Calculated properties

Within HSE, Zr3Se4TeS [Cm, no. 8] is found to have a calculated smallest direct gap of 1.619 eV.
Within r²SCAN, InZrTe [P4/nmm] is found to have a mean density of states in a window of roughly ±0.2 eV centred on EF of 0.632 states/eV per atom, an orientationally averaged unscreened plasma frequency of 2.455 eV, an in-plane Drude plasma frequency of 2.982 eV, a ħω_p,c of 0.551 eV, a bulk resistivity × MFP, directional mean of 37.78 10⁻¹⁶ Ω m² and a basal-plane resistivity scaling figure of merit (ρ0λ) of 25.67 10⁻¹⁶ Ω m².
WTeCl4 [P-1, no. 2] was studied in HSE06+D3(BJ) (remark: without LO-TO splitting), where its highest Γ-point phonon frequency equals 387 1/cm.
Li2HfCl6 (lithium hafnium chloride) [P-31m, no. 162] was studied in DD-r2SCANH, where its calculated energy band gap equals 7.32 eV.
Within GGA-PBEsol, CaMgSe2 [P4/mmm] is found to have an elastic Debye temperature θD of 354.4 K.
Cr2InB2 [Cmmm, no. 65] (uniaxial strain ∥ [010]: +1.5%) was studied in r²SCAN, where its mean density of states in a window of roughly ±0.2 eV centred on EF equals 0.698 states/eV per atom, its energy relative to the unstrained structure equals 1.299 meV per atom and its stress along the uniaxial loading direction (positive for tension) equals 2.566 GPa.
Within GGA-PBEsol, BaIr2Pd [R3m, no. 160] is found to have a wavenumber of the lowest-lying optical phonon at the Brillouin zone centre (negative if imaginary) of 57.66 1/cm.
Within GGA-PBEsol, Sr2Y2NaAgSe6 [Amm2] is found to have a conduction-band effective mass of 0.61 mₑ.
ordered FrMnBr0.5Cl2.5 [Amm2, no. 38] (uniaxial strain ∥ [100]: +2.4%) was studied in AM05+U (remark: not the ground state), where its magnetization M equals 1.00 μB/atom.
Y2In2GaN5 [R-3m, no. 166] (under biaxial strain of -0.75% in the (10-10) plane) was studied in HSE, where its calculated energy band gap equals 2.39 eV.
Within r²SCAN, TaTiMo10 [C2/m, no. 12] is found to have a formation energy per atom of -0.11 eV/atom.
La7In [Fm-3m, no. 225] was studied in MS0, where its V/N equals 33.3 A^3/atom.
chalcopyrite silver aluminum sulfide (under biaxial strain of -1.2% in the (001) plane) was studied in r²SCAN, where its calculated energy band gap equals 2.53 eV. In experiments on unstrained AgAlS2 (I-42d), the band gap is 3.13 eV (single crystal, room-temperature gap).
Within rVV10, Zr3S2Se4 [R3, no. 146] (uniaxial strain ∥ [0001]: +1%) is found to have an energy relative to the unstrained structure of 0.306 meV per atom and a stress along the uniaxial loading direction (positive for tension) of 0.387 GPa.
Within GGA-PBEsol, CaGaH5 [P2_1, no. 4] (under biaxial strain of +1% in the (001) plane) (remark: without LO-TO splitting) is found to have a highest Γ-point phonon frequency of 1901 1/cm.
Within GGA-PBEsol, MgCr2O5 [Cmcm] is found to have a mean density of states in a window of roughly ±0.4 eV centred on EF of 0.339 states/eV per atom, a spin polarization around the Fermi energy of 91.00 % and a largest atomic spin magnetic moment of 1.917 Bohr magnetons.